DFT results

Experimentally, B2BaGa2O7 (Cmcm) has a volume of 12.36 Å³/atom (diffraction). r2SCAN predicts that B2BaGa2O7 (R32, rhombohedral) has a cell volume per atom of 15.6 A^3/atom.
PBEsol gives AgAuTeY2 (P-6m2, hexagonal) (at 1.5 GPa) a softest optical mode frequency at q = 0 (negative if unstable) of 43.48 cm⁻¹.
r2SCAN predicts that Mg4SSe3 (Cm, monoclinic) has a calculated band-gap energy of 3.39 eV.
PBEsol predicts that ZrRu3B (Pm-3m) (on the lattice of TaRu3B) has a density of electronic states g(E) within roughly 0.2 eV on either side of the Fermi level of 0.497 states/eV per atom, a Drude plasma energy ħω_p averaged over directions of 4.880 eV and a direction-averaged ρλ of 11.43 10⁻¹⁶ Ω m².
PET-MAD-S 1.6 (machine-learned potential) predicts that CHf3N3Zr (Immm, orthorhombic) has a formation energy per atom of -1.77 eV per atom.
PET-MAD-S 1.6 (machine-learned potential) predicts that Cd4SSeTe2 (I-42m, tetragonal) has a formation energy per atom of -0.66 eV per atom.
LDA gives YScGe2 (Amm2) a formation energy per atom of -0.94 eV per atom.
rev-vdW-DF2 gives Ca3Zn2Ga (P4/mmm) a cell volume per atom of 24.0 A^3/atom.
optB88-vdW gives wurtzite InP (P63mc) (-4.5% biaxial strain in the (10-10) plane) an E_strain of 40.33 meV/atom and an average in-plane stress (tensile positive) of -5.493 GPa.
PBEsol gives La2PTe (P4/mmm) an electrical resistivity at 300 K of 21.5 uOhm cm.
LDA predicts that Li2NaS4Ta (P-42m, tetragonal) (+3% biaxial strain in the (001) plane) has a cell volume per atom of 31.0 A^3/atom.
PBEsol gives Rb2H2SSe (Pm) a softest optical mode frequency at q = 0 (negative if unstable) of 27.09 cm⁻¹, a mean electronic dielectric constant ε∞ of 3.052 and a directionally averaged long-wavelength refractive index of 1.747.
B3PW91 predicts that Al3AsPSb (P3m1, trigonal) (+0.8% biaxial strain in the (11-20) plane) has a calculated band-gap energy of 1.55 eV.
r2SCAN gives Ti2CoAl8 (P4/mmm) a cell volume per atom of 15.2 A^3/atom.
EV93 gives BeKSb (P63/mmc, hexagonal) a harmonic average of the effective mass of holes over crystal directions of 0.292 mₑ.
r2SCAN predicts that Mo2Nb3Ru (P4/mmm, tetragonal) has a 300 K lattice-scattering resistivity in the basal plane of 13.24 uOhm cm, a c-axis resistivity due to electron-phonon scattering at 300 K of 21.55 uOhm cm, an electron-phonon coupling constant λ of 0.593 and an electronic MFP λe (T = 300 K) of 7.904 nm.
PET-OMat-S (machine-learned potential) predicts that Ag2LiSb (P63/mmc) has a GH of 16.31 GPa, a VRH-averaged elastic modulus E of 44.16 GPa, an elastic constant C11 of 75.51 GPa, an elastic constant C12 of 33.84 GPa, an elastic constant C13 of 26.39 GPa and an elastic constant C33 of 139.2 GPa.
SG4 gives Al5Sn (Cmmm, orthorhombic) (remark: without LO-TO splitting) a highest-frequency Γ mode without LO–TO splitting of 294 cm⁻¹.
PBEsol predicts that NbRu3Ta2Ti3V3 (Cmm2, orthorhombic) has an elastic Debye temperature θD of 412.1 K.
PBEsol gives Al5Bi2PSb2 (R3m, rhombohedral) (+0.8% biaxial strain in the (0001) plane) (remark: without LO-TO splitting) a highest-frequency Γ mode without LO–TO splitting of 406 cm⁻¹.
PBEsol+SOC predicts that HfN2Nb (P63/mmc, hexagonal) has a calculated band-gap energy of 0.00 eV.
HSE06 gives CN3NbW3 (P-6m2, hexagonal) a density of electronic states g(E) within roughly 0.2 eV on either side of the Fermi level of 0.262 states/eV per atom.
rVV10 gives P2S3Sb2 (R-3m, rhombohedral) a crystal density of 4.289 g/cm^3, a mean nearest-neighbor separation of 2.671 angstrom, a cell length a of 3.481 angstrom, a c-axis length of 44.45 angstrom and a ⟨d⟩ from the P site to its 6 NNs of 2.508 angstrom.
PBEsol predicts that BeCd4Se5 (I-4, tetragonal) (remark: without LO-TO splitting) has a highest-frequency Γ mode without LO–TO splitting of 452 cm⁻¹.